Simulation summary

N₃Sc₂Y [Immm]; HSE06; calculated direct band gap: 1.613 eV
ordered AlP₀.₅As₀.₅(110) slab [Pmn2₁], 10.2 Å thick film; HSE06@PBE; calculated direct band gap: 2.572 eV
Ge₂O₈SiZr(010) slab [Cmmm], 9.6 Å thick film; SCAN; calculated direct band gap: 2.372 eV
BiSbSeTe₂ [Pm], atomically thin sheet, 2-layer-thick film; HSE06@PBE; calculated direct band gap: 0.685 eV
CNY(010) slab [C2/m], 3.7 Å thick film; r²SCAN; calculated direct band gap: 0.379 eV
β-gallium(II) sulfide, atomically thin sheet, 2-layer-thick film; HSE06@PBE; calculated direct band gap: 3.042 eV [experiment: bulk GaS (P63/mmc): smallest direct gap 2.83 eV (single crystal, 298 K, E0 reflection peak at zone centre, possibly excitonic, same for both polarizations)]
Mo2TeS3 [Cm], sheet, 2 layers; PBE0@PBE; calculated direct band gap: 1.824 eV
ordered Hf₀.₅Ti₀.₅O₂ [P2₁/c]; PBE; calculated direct band gap: 2.154 eV
zincblende Sn₀.₅Ge₀.₅(110) slab, H-terminated 8.8 Å slab; PBE; calculated direct band gap: 0.578 eV
InI [Cmcm]; PBEsol; calculated direct band gap: 0.943 eV
titanium orthosilicate (TiSiO₄) [Cmmm]; HSE06; calculated direct band gap: 2.607 eV
zinc-blende GaAs [F-43m], (110) surface, 22.4 Å film; HSE06@PBE; calculated direct band gap: 1.120 eV [experiment: bulk GaAs (F-43m): band gap 1.5 eV (0 K)]
rock-salt InN [Fm-3m]; LDA (remark: doubtful: the gap is so narrow that the bands may be crossed or inverted); calculated direct band gap: 0.896 eV [experiment: InN (P63mc): band gap 0.7 eV (300 K, direct)]
ZnTe [P6422], (10-10) surface, 9.9 Å film; PBEsol; calculated direct band gap: 0.931 eV [experiment: bulk ZnTe (F-43m): band gap 2.28 eV (298 K)]
ε-indium monoselenide, atomically thin sheet, 1L nanosheet; HSE06@PBE; calculated direct band gap: 2.372 eV [experiment: InSe (P-6m2): optical gap 1.9 eV (film, 2 layers, 300 K, photoluminescence)]
B1 lead(II) sulfide(001) slab, 5.9 Å thick film; revPBE; calculated direct band gap: 1.663 eV [experiment: bulk PbS (rocksalt, Fm-3m): smallest direct gap 0.41 eV (300 K, direct)]